When A15 NiV<sub>3</sub> is calculated with DFT-LDA, the theoretical bandgap is 0.00 eV. In experiments on it, the band gap is 0 eV (A15, a metal, no gap).
When AgYNa<sub>2</sub>Br<sub>6</sub> (R3, #146) is calculated with r2SCANh, the theoretical bandgap is 4.55 eV.
We ran HSE06 hybrid DFT on Ir<sub>4</sub>P<sub>4</sub>TeSe<sub>3</sub> (R3, #146) and found that its theoretical bandgap is 1.94 eV.
When Mg2Cd3Se5 (I-4m2) (+1% biaxial strain in the (001) plane, other dimensions held) is calculated with DD-r2SCANH, the theoretical bandgap is 2.74 eV.
We ran DFT-LDA on Al<sub>2</sub>Zn<sub>2</sub>Ca (P4/mmm, #123) and found that its theoretical bandgap is 0.00 eV.
When Al<sub>2</sub>RuNi (I-4m2, #119) is calculated with HSE06 hybrid DFT, the theoretical bandgap is 0.00 eV.
When Cu3Au-type Mn<sub>3</sub>Ge (under uniaxial strain of -1.2% in the [001] direction) is calculated with HSE06 hybrid DFT, the theoretical bandgap is 0.00 eV. When unstrained Mn3Ge (phase not stated) is measured, the band gap is 0 eV (a metal, no gap).
We ran r2SCAN meta-GGA on Ba<sub>4</sub>AsSe<sub>2</sub>Br (P2/m, #10) and found that its theoretical bandgap is 0.75 eV.
When Ga3P2Sb (Cm) (on the lattice of Ga3As2Sb) is calculated with HSE12, the theoretical bandgap is 0.57 eV. Measurements on Ga3P2Sb (alloy, F-43m) find a band gap of 1.7 eV (film, spectroscopic ellipsometry).
We ran r2SCAN+D3(BJ) on Na<sub>2</sub>FrAsO<sub>4</sub> (I-42m, #121) and found that its theoretical bandgap is 3.77 eV.
We ran PBEsol+DMFT on VPbO2 (R-3m) (+3% uniaxial strain along [1-100], other dimensions held) and found that its theoretical bandgap is 0.00 eV.
We ran HISS+SOC on W<sub>4</sub>S<sub>5</sub>Se<sub>3</sub> (P3m1, #156) (under 1 GPa pressure) and found that its theoretical bandgap is 0.74 eV.
We ran HSE06 hybrid DFT on CsClF<sub>6</sub> (R-3, #148) (under biaxial strain of -0.8% in the (0001) plane) and found that its theoretical bandgap is 4.58 eV.
When ZnMg<sub>3</sub>S<sub>4</sub> (R3m, #160) is calculated with r2SCAN meta-GGA, the theoretical bandgap is 3.27 eV.
We ran OFR2 on C40 vanadium disilicide (under uniaxial strain of -1.2% in the [11-20] direction) and found that its theoretical bandgap is 0.00 eV. Experiment gives unstrained VSi2 (P6222) a band gap of 0 eV (a metal, no gap).
When ZnHgCd<sub>2</sub>Te<sub>4</sub> (Pmm2, #25) is calculated with B1WC, the theoretical bandgap is 1.22 eV.